Calculated properties

* Y$_3$Al$_4$Ge$_2$ (space group P$\bar{6}$2m): DFT (LDA) enthalpy of formation -0.67 eV/atom
* KCaBiI6 (space group P312), +0.8% biaxial strain in the (0001) plane: DD-RSH-CAM theoretical band gap 4.53 eV
* YSi2 (space group P6/mmm), +1.2% uniaxial strain along [1-100]: DFT-HSE06 (remark: doubtful) E$_{strained}$ − E$_{unstrained}$ -1.268 meV/atom
* Ba3SiO (space group Imma), at 4.5 GPa: BEEF-vdW mean atomic volume 28.4 Å^3/atom
* iron monoboride (FeB) (space group P$\bar{6}$m2): CHGNet 0.3.0 (machine-learned potential) mean atomic volume 8.3 Å^3/atom [measured: FeB (Pnma): volume = 8.23 Å³/atom (300 K, diffraction)]
* GeSi$_2$ (space group I4$_1$/amd), +1.6% biaxial strain in the (001) plane: DFT-r2SCAN mean atomic volume 21.3 Å^3/atom
* Lu$_6$In$_3$PN$_2$ (space group C2/m): DFT-HSE06 density of states within about 0.4 eV of the Fermi energy 0.312 states/eV per atom
* CaWS$_4$ (space group I4$_1$/a): LC-ωPBE+SOC theoretical direct gap E$_g$,dir 6.457 eV
* TaPd$_2$Ni (space group P4/mmm), -3.6% biaxial strain in the (001) plane: r²SCAN+rVV10 mean atomic volume 13.7 Å^3/atom
* ordered Ba$_{0.5}$Ca$_{0.5}$ (space group Cmmm): DFT-r2SCAN enthalpy of formation 0.04 eV/atom
* BaCaZnCd (space group F-43m): DFT-r2SCAN density 4.698 g cm⁻³, average distance from each atom to its closest neighbor 3.442 angstrom, a-axis lattice constant 7.949 angstrom, mean distance between the cadmium site and the 8 closest atoms 3.442 angstrom
* NaFePb2O6 (space group R3): DFT-r2SCAN enthalpy of formation -1.26 eV/atom